DFT results

| Compound | Symmetry | Case | Method | Remark | Result | lab value |
|---|---|---|---|---|---|---|
| Pt<sub>3</sub>SnSb<sub>2</sub> | Cmcm, orthorhombic | - | PBEsol | - | ΔE<sub>f</sub> -0.5 eV/atom | - |
| 4H-zinc sulphide | P6<sub>3</sub>mc, hexagonal | under biaxial strain of +1% in the (11-20) plane | Stillinger-Weber (force field) | - | volume per atom 20 Å³/atom | unstrained ZnS (4-layer polytype, P63mc): volume = 19.81 Å³/atom (diffraction) |
| CuBSSe | Cc | -0.8% biaxial strain in the (100) plane | PBEsol | - | strong-absorption onset (α = 10 μm⁻¹) 2.601 eV; power reflection coefficient at 589 nm 32.19 %; index of refraction at 589 nm 3.622; absorption index k at 589 nm 0.045; index of refraction at 193 nm 2.636; absorption index k at 193 nm 1.793 | - |
| C<sub>2</sub>F<sub>6</sub>Se | P2<sub>1</sub>/m, monoclinic | at 3 GPa | r²SCAN+D3(BJ) | - | volume per atom 12 Å³/atom | - |
| Ta<sub>3</sub>W<sub>3</sub>Ti<sub>2</sub> | Immm, orthorhombic | - | PBEsol | - | bulk modulus B<sub>0</sub> 212 GPa | - |
| MgGa<sub>2</sub>HfO<sub>6</sub> | R3, rhombohedral | - | DD-r²SCANH | - | calculated minimum direct band gap 6.559 eV | - |
| C<sub>2</sub>F<sub>6</sub>S | P2<sub>1</sub>/m, monoclinic | - | rev-vdW-DF2 | - | ΔE<sub>f</sub> -1.0 eV/atom | - |
| PoSbBr | P3m1, trigonal | - | r²SCAN+D3(BJ) | - | volume per atom 34 Å³/atom | - |
| α-UH₂O₄ | - | - | r2SCAN | - | unit-cell edge length a 4.231 Å; lattice constant b 10.31 Å; length of lattice vector c 6.898 Å; ρ 6.711 g/cm3; average distance from each atom to its closest neighbor 1.323 Å | a = 4.242, b = 10.302, c = 6.868 Å (single crystal, single-crystal X-ray diffraction, on the paper's own axes), density = 6.73 g/cm³ (α) |
| YLuCr<sub>2</sub>O<sub>8</sub> | I-4m2, tetragonal | non-spin-polarized | OFR2 | - | calculated E<sub>g</sub> 0.0 eV | - |
| ordered Cd<sub>0.4</sub>Hg<sub>0.6</sub>Te<sub>0.1</sub>S<sub>0.3</sub>Se<sub>0.6</sub> | Pm, monoclinic | - | PBEsol | - | ΔE<sub>f</sub> -0.3 eV/atom | - |
| NaCuSe | Cmme, orthorhombic | under biaxial strain of -1% in the (001) plane | PBEsol | - | calculated E<sub>g</sub> 1.7 eV | - |
| Ba<sub>2</sub>SrIn<sub>3</sub>Ge<sub>3</sub>H<sub>3</sub> | R3, rhombohedral | at the lattice parameters of Ba<sub>2</sub>SrIn<sub>3</sub>Sn<sub>3</sub>H<sub>3</sub> | HSE12 | - | calculated minimum direct band gap 0.522 eV | - |
| ordered Rb<sub>0.5</sub>K<sub>0.5</sub>BaP | P-4m2, tetragonal | - | HSE06 | - | calculated E<sub>g</sub> 1.6 eV | - |
| ordered CsAuSe<sub>0.5</sub>S<sub>2.5</sub> | C2, monoclinic | - | r2SCAN | doubtful | hole effective mass (harmonic mean over directions) 2.172 m0 | - |
| ordered Cd<sub>2</sub>Ge<sub>0.5</sub>Si<sub>0.5</sub>O<sub>4</sub> | P2/m, monoclinic | under biaxial strain of +2.4% in the (010) plane | GLLB-SC | - | calculated minimum direct band gap 1.994 eV | - |